zinc-blende GaAs (space group F-43m, no. 216), -4.5% uniaxial strain along [111] by revPBE -> volume 23.8 Å³/atom; vs measured: unstrained GaAs (F-43m): volume = 22.59 Å³/atom (diffraction)
ZrSi2O6 (space group C222), at 12 GPa by DFT-PBE -> lattice constant b 9.192 Å, density 3.154 g/cm³, mean distance to the nearest neighbour 1.648 Å, mean distance from the Zr site to its 4 nearest neighbours 1.945 Å
alpha-GaLiO$_2$, -0.5% uniaxial strain along [0001] by DFT-PBEsol -> lowest optical phonon at the zone centre (negative if imaginary) 218.8 cm⁻¹
Mg3Zn2O5 (space group R-3m) by DFT-PBEsol -> mean electron effective mass 0.31 m_e
Si2AsP, sheet, -2% biaxial strain in its plane by SevenNet-l3i5 (machine-learned potential) -> energy relative to the unstrained cell 6.264 meV/atom, mean in-plane stress, positive in tension -1.635 N/m
Ga$_6$Na$_3$K (space group I4mm, no. 107) by DFT (LDA) -> volume 22.9 Å³/atom
CoNi6Cu (space group P4/mmm), -1.6% uniaxial strain along [001] by DFT-PBE -> net magnetic moment 0.65 μB/atom
NbZrN$_2$ (space group P-6m2, no. 187) by DFT-PBE -> density of states within about 0.2 eV of the Fermi level 0.488 states/eV per atom, mean Fermi velocity 5.289 10⁵ m/s
Hg2STe (space group P3m1), -2% uniaxial strain along [0001] by DFT-PBEsol -> lowest optical phonon at the zone centre (negative if imaginary) 13.89 cm⁻¹
MoNbW$_2$Ge$_2$Si$_6$ (space group Pm, no. 6), -1% biaxial strain in the (001) plane by DFT-PBE -> density of states within about 0.4 eV of the Fermi level 0.232 states/eV per atom
ZnCd$_2$Se$_3$ (space group I-4m2, no. 119) by DFT-PBE -> formation energy -0.65 eV/atom
Ti$_2$SrBaO$_6$ (space group Cm, no. 8), +3% biaxial strain in the (001) plane by DFT-PBE -> hole mass (harmonic mean over directions) 1.387 m_e, energy relative to the unstrained cell 5.660 meV/atom, mean in-plane stress, positive in tension 2.816 GPa